Computed values

Heusler AuAgZn2 / PET-OMat-S (machine-learned potential) / V/N 16.1 A^3/atom; vs measured: volume 15.60 Å³/atom (diffraction)
WZnAl2 in I-4m2, P = 5 GPa / HSE06 / V/N 14.2 A^3/atom